At the HSE level, the (100) surface of BaCa3Pd (space group I4mm) (8.6 Å film) shows a work function of 2.63 eV.

At the TASK level, zinc-site gold in ZnHgSSe (space group Cm) (under -3% of biaxial strain in the (10-10) plane (on the ordered crystal's own axes), 12.5% Au) shows a calculated widest gap near the Fermi level of 0.967 eV and a calculated gap between filled and empty levels of 0.000 eV.

According to HSEsol, oxygen-site carbon in Sc5O2 (scandium oxide) (space group C2/c) (25% C) has a density of states within about 0.4 eV of the Fermi level of 0.706 states/eV per atom.

According to r²SCAN, Ga substituting for Fe in FeZnSn2O6 (space group R3) (1 in 4) has a mean distance from the doped site to its 6 nearest neighbours of 2.058 Å.

According to OFR2, V2MoSe6 (space group C2/m) has a calculated band gap of 0.00 eV.

According to SevenNet-0+D3(BJ) (machine-learned potential), a neutral sulfur-on-selenium antisite in K2PbSSe (space group P-1) (30-atom cell, from the pure elements) (remark: doubtful: it relaxed to a cell whose proportions differ from the given one's by over 8%) has a formation energy of -0.06 eV.

At the vdW-DF-cx level, a neutral vacancy on the lanthanum sublattice in Ca2LaTaN4 (calcium lanthanum tantalum nitride) (space group Pmn21) (32-atom cell) shows a calculated widest gap near the Fermi level of 2.233 eV and a calculated gap between filled and empty levels of 0.000 eV.

According to MACE-MPA-0 (machine-learned potential), the (100) facet of ZrPd2Zn2 intermetallic (space group P4/mbm) (11.0 Å film) has a surface energy of 1.43 J/m².

At the HSE level, selenium-site iodine in Hf6PtSe2 (hafnium platinum selenide) (space group P31m) (1 in 12) (remark: doubtful: it includes the strain energy of another functional's geometry) shows a substitution energy of 2.70 eV.

At the r²SCAN level, sulfur-site phosphorus in CsGdS2 (cesium gadolinium sulfide) (space group P63/mmc) (1 in 16) shows a largest spin moment on one atom of 7.023 μB.

According to GGA-PBEsol, Y2Cd2AlGa intermetallic (space group Amm2) has a density of states within about 0.4 eV of the Fermi level of 0.592 states/eV per atom and an energy of mixing from YCdAl and YCdGa in the P63/mmc structure of 1.947 meV/atom.

According to DFT-LDA, CoPtNi6 intermetallic (space group P-6m2) has a density of states within about 0.4 eV of the Fermi level of 1.525 states/eV per atom, a spin polarisation near the Fermi level of -63.69 % and a largest spin moment on one atom of 1.803 μB.

At the r2SCAN+SOC level, strontium-site zirconium in BaSrMgTaO6 (space group F-43m) (1 in 4) shows a density of states within about 0.4 eV of the Fermi level of 0.544 states/eV per atom.

According to PET-OMat-S (machine-learned potential), the (11-20) facet of Mg3Ni2In2 intermetallic (space group R-3m) (11.2 Å film) has a surface energy of 0.88 J/m².

According to DFT-LDA, a neutral vacancy on the indium sublattice (3-fold site) in BaPtIn5 intermetallic (space group P4/mmm) (28-atom cell, from the pure elements) (remark: doubtful: it includes the strain energy of another functional's geometry) has a formation energy of 1.22 eV.

At the SOGGA level, tantalum-site palladium in orthorhombic LaTaO4 (25% Pd) (remark: doubtful: the cells may be in different spin or electronic states, so their differences needn't come from the stated change) shows a largest spin moment on one atom of 0.461 μB.

At the HSE level, a neutral vacancy on the manganese sublattice in a sheet of MnAsS4 (36-atom cell) shows a density of states within about 0.4 eV of the Fermi level of 0.125 states/eV per atom, a spin polarisation near the Fermi level of -35.20 %, a net spin moment of the cell of 13 μB and a largest spin moment on one atom of 3.255 μB.

At the HSE level, the (11-20) facet of CsSnSb (cesium tin antimonide) (space group P63mc) (6.7 Å film) shows a mean distance to the nearest neighbour of 3.104 Å, a distance between the film's outermost nuclei of 6.161 Å and a shortest distance between two atoms of 2.724 Å.

At the HSE level, a neutral vacancy on the tantalum sublattice (site 3 of 3) in Ta3WS7Se (space group Cm) (36-atom cell, from the pure elements) (remark: doubtful: it includes the strain energy of another functional's geometry) shows a formation energy of 6.58 eV.

According to DSH, cation-ordered wurtzite Zn3WN4 has a calculated widest gap near the Fermi level of 4.171 eV and a calculated gap between filled and empty levels of 4.171 eV. In the lab, Zn3WN4 (Pmn21) shows a band gap of 4.0 eV (powder, diffuse reflectance).

At the WC level, Ta5NbSi4 (space group P4/m) (remark: doubtful: it includes the strain energy of another functional's geometry) shows a formation energy of -0.61 eV per atom.

At the HSE level, Ni2ZnAl2 (space group P-3m1) (remark: doubtful: it includes the strain energy of another functional's geometry) shows a formation energy of -0.46 eV per atom.

At the GGA-PBEsol level, a neutral vacancy on the sulfur sublattice (next to 1 Bi and 5 Sr) in Sr3BiS4 (strontium bismuth sulfide) (space group I4/mmm) (32-atom cell) shows a density of states within about 0.4 eV of the Fermi level of 0.277 states/eV per atom.

According to GGA-PBEsol, CeMnFeGe2 (cerium manganese iron germanide) (space group I-4m2) has a calculated band gap of 0.00 eV.

At the r2SCAN+D3(BJ) level, a neutral vacancy on the tellurium sublattice (site 4 of 5) in MgCd5STe5 (space group P3m1) (36-atom cell, from the pure elements) (remark: doubtful: it includes the strain energy of another functional's geometry) shows a formation energy of 3.14 eV.

At the GGA-PBEsol level, As substituting for N (next to 1 Hf, 4 Nb and 1 Ti) in HfTi2NbN4 (space group P4mm) (1 in 16) shows a substitution energy of 4.83 eV.

At the SOGGA level, Y5PtSe4 (space group I4/mmm) (remark: doubtful: it includes the strain energy of another functional's geometry) shows a formation energy of -1.66 eV per atom.

According to HSE, selenium-site phosphorus (next to 1 Ag and 3 Pt) in Pt2AgSe4 (platinum silver selenide) (space group P2/m) (1 in 16) has a calculated widest gap near the Fermi level of 0.379 eV and a calculated gap between filled and empty levels of 0.000 eV.

According to PBE0, CsK3H4S2Se2 (space group P1) has an onset of strong absorption (10 per μm) of 5.531 eV, a reflectance at 589 nm of 6.805 %, a refractive index at 589 nm of 1.706, an extinction coefficient at 589 nm of 0.000, a refractive index at 193 nm of 2.018 and an extinction coefficient at 193 nm of 0.662.

According to TM, Nb4N5 (niobium nitride) (space group I4/m) has a density of states within about 0.2 eV of the Fermi level of 0.215 states/eV per atom.

According to r²SCAN, sulfur-site phosphorus in Pd3S (palladium sulfide) (space group Cmcm) (1 in 8) has a lattice constant a of 7.348 Å, a lattice constant b of 5.361 Å, a lattice constant c of 6.397 Å, a mean distance from the doped site to its 6 nearest neighbours of 2.312 Å and a change in volume per atom of -0.180 %.

According to MACE-MPA-0 (machine-learned potential), CsRbFeH4 (cesium rubidium iron hydride) (space group I-4m2) has a bulk modulus of 14 GPa.